CrCoTe (Cmcm), 4 GPa; PBEsol+DMFT; largest lasting moment of a d shell in the paramagnet 0.272 μB; largest instantaneous moment of a d shell 2.047 μB; mass enhancement of the quasiparticles 1.388
SrSnZr2O6 (R3), 8 GPa; HSE06 (remark: doubtful); hole mass (harmonic mean over directions) 2.768 m_e
Zn2V3MnO8 (R-3m), +1.5% biaxial strain in the (0001) plane, other dimensions held; PBEsol; net moment 0.71 μB per atom
Lu2CCl2 (P-3m1), fixed Sc2CCl2 cell; r2SCAN+D3(BJ); hole mass (harmonic mean over directions) 0.956 m_e; shear modulus (Hill average) 44.81 GPa; Young's modulus (Hill average) 114.1 GPa; elastic constant C11 220.0 GPa; elastic constant C12 66.83 GPa
ZnS (P3m1); HSE06; calculated smallest direct gap 3.284 eV [experiment: ZnS (sphalerite, F-43m): band gap = 3.7 eV (0 K)]
HfNi3Si4 (Pm), -4.5% isotropic strain within the (010) plane; r2SCAN; volume 13.0 Å³ per atom
In2Si2O7 (Fd-3m), -1% biaxial strain in the (001) plane; PBEsol; volume 9.5 Å³ per atom [experiment: unstrained In2Si2O7 (C2/m): volume = 11.89 Å³/atom (300 K, diffraction)]
Al2Si2TeSe (P2/m); r2SCAN+rVV10; calculated smallest direct gap 1.469 eV